formula & space group & system & functional & remark & result & expt. \\
\hline
rhombohedral SnSb$_{2}$Te$_{4}$ & R$\bar{3}$m & -1.2% uniaxial strain along [11-20] & rev-vdW-DF2 & - & average volume per atom 32.5 A^3/atom & unstrained SnSb2Te4 (R-3m): volume 31.94 Å³/atom (diffraction) \\
orthorhombic CoAg$_{2}$Ni & Pmm2 & at 12 GPa & PBEsol & - & DOS within ~0.2 eV of E$_{F}$ 1.021 states/eV per atom; degree of spin polarisation around E$_{F}$ -66.30 %; maximum local spin moment 1.663 μ_B & - \\
rhombohedral Cs$_{2}$HF & R$\bar{3}$m & - & PET-OMAD-S+D3(BJ) (machine-learned potential) & without LO-TO splitting & highest phonon wavenumber at q = 0 (without LO–TO splitting) 661 1/cm & - \\
Cu2InAlO4 & P-3m1 & +2% biaxial strain in the (10-10) plane, other dimensions held & PET-OMAD-S+D3(BJ) (machine-learned potential) & - & strain-induced change in total energy 12.10 meV per atom; average of the two in-plane principal stresses (tension taken as positive) 8.059 GPa & - \\
NbVO4 & Cmmm & +2.25% biaxial strain in the (001) plane, other dimensions held & MACE-MPA-0 (machine-learned potential) & not the ground state & strain-induced change in total energy 12.21 meV per atom; average of the two in-plane principal stresses (tension taken as positive) 7.110 GPa & - \\
HfMoS4 & P-6m2 & - & PBE & doubtful: it includes the strain energy of another functional's geometry & formation energy from the elements -1.04 eV atom⁻¹ & - \\
RbNbO3 & Amm2 & on the lattice of KNbO3 & GW (G0W0 from PBE) & - & calculated band gap 3.08 eV & - \\
tetragonal tungsten disilicide & I4/mmm & -2.4% uniaxial strain along [001] & PBE & - & average transverse strain 0.434 % & - \\